Calculations on a neutral native nitrogen interstitial (N_i) in α-germanium(IV) nitride (supercell of 28 atoms) with DFT (LDA) yield a calculated widest gap near the Fermi level of 0.576 eV and a calculated gap between filled and empty levels of 0.576 eV.

Calculations on manganese-site iron (FeMn) (site 1 of 2) in trimanganese tetraoxide (Mn3O4) (I4_1/amd) (site fraction 1/12) with hybrid DFT (HSE06) yield a calculated widest gap near the Fermi level of 0.835 eV, a calculated gap between filled and empty levels of 0.779 eV, a net spin moment of the cell of 13 μB and a largest spin moment on one atom of 4.425 μB.

With BLYP, we obtain for Sn substituting for Al (next to 4 As) in Al3PAs2 (I-4m2) (1 in 15) a calculated widest gap near the Fermi level of 1.641 eV and a calculated gap between filled and empty levels of 0.000 eV.

With HSEsol, we obtain for a neutral oxygen vacancy (VO) in stishovite (silicon dioxide) (P4_2/mnm) (supercell of 24 atoms) a calculated widest gap near the Fermi level of 4.924 eV and a calculated gap between filled and empty levels of 4.924 eV. Measurements on undoped SiO2 (P42/mnm) find an optical gap of 8.75 eV (single crystal, 290 K, optical absorption threshold).